Computed values

With PET-OMat-S (machine-learned potential), we obtain for ferroelectric LiNbO3 [R3c] (+3% biaxial strain in the (11-20) plane) a volume of 12 Å³ per atom. Experimentally, unstrained LiNbO3 (R3c) has a volume of 10.62 Å³/atom (300 K, diffraction). Calculations on tetragonal Na2HI [P4/mmm] (under 1 GPa pressure) with PBEsol yield a volume of 24 Å³ per atom. With r2SCAN, we obtain for monoclinic In6Se7 [P21/m] (+1.6% [010] uniaxial strain) a volume of 27 Å³ per atom. As measured, unstrained In6Se7 (P21) has a volume of 25.55 Å³/atom (diffraction). Calculations on orthorhombic WVC2 [Pmm2] with PBEsol yield a volume of 10 Å³ per atom. Calculations on half-Heusler LuPtSb [F-43m] with LDA yield a volume of 22 Å³ per atom. With PBEsol, we obtain for tetragonal W3P [I-42m] a volume of 14 Å³ per atom. With PBE+D3(BJ), we obtain for trigonal Mo2Se3Te [P3m1] (-0.5% biaxial strain parallel to (0001)) a volume of 21 Å³ per atom. Calculations on orthorhombic AgAuS [Fddd] (+2.4% biaxial strain parallel to (001)) with PBEsol yield a volume of 20 Å³ per atom. Calculations on alpha-Li2O (+3.6% biaxial strain parallel to (110)) with PBE+D3 yield a volume of 9 Å³ per atom. Experiment gives unstrained Li2O (Fm-3m) a volume of 8.23 Å³/atom (diffraction). With r2SCAN, we obtain for Ge2SiN4 [Cc] (-2% uniaxial strain along [010]) a volume of 11 Å³ per atom. With PET-OMat-S (machine-learned potential), we obtain for cubic BaSnO3 [Pm-3m] (-1.5% uniaxial strain along [110]) a volume of 15 Å³ per atom. In the lab, unstrained BaSnO3 (Pm-3m) shows a volume of 13.87 Å³/atom (diffraction). With rSCAN, we obtain for SnSiO4 [Cmmm] a volume of 10 Å³ per atom. With r2SCAN, we obtain for diamond-cubic Ge [Fd-3m] a volume of 23 Å³ per atom. Experiment gives it a volume of 22.64 Å³/atom (298 K, diffraction). With PBEsol, we obtain for monoclinic Hf4AuCuAl6 [C2/m] (+1% biaxial strain parallel to (001)) a volume of 17 Å³ per atom. Calculations on orthorhombic Nb4CN3 [Imm2] (+2.4% [010] uniaxial strain) with PBEsol yield a volume of 11 Å³ per atom. Calculations on NiWMoAl [F-43m] with LDA yield a volume of 14 Å³ per atom. With LDA, we obtain for rhombohedral Li8NbO6 [R-3] a volume of 8 Å³ per atom. Calculations on trigonal TaMoS2Se2 [P3m1] with r2SCAN+D3(BJ) yield a volume of 20 Å³ per atom. Calculations on hexagonal AuCNS [P63mc] with LDA yield a volume of 20 Å³ per atom. Calculations on cubic ZrO2 [Fm-3m] (at 6 GPa) with PBE yield a volume of 11 Å³ per atom. Experiment gives ZrO2 (Fm-3m) at ambient pressure a volume of 10.99 Å³/atom (diffraction). Calculations on hexagonal Be3Ga [P-6m2] with PBEsol yield a volume of 11 Å³ per atom. Calculations on altaite (PbTe) with r2SCAN yield a volume of 35 Å³ per atom. In the lab, it shows a volume of 33.60 Å³/atom (diffraction). With PBE, we obtain for cubic MnSi2 [Fm-3m] a volume of 14 Å³ per atom. Calculations on cubic GaIn3N4 [P-43m] with revTPSS yield a volume of 15 Å³ per atom.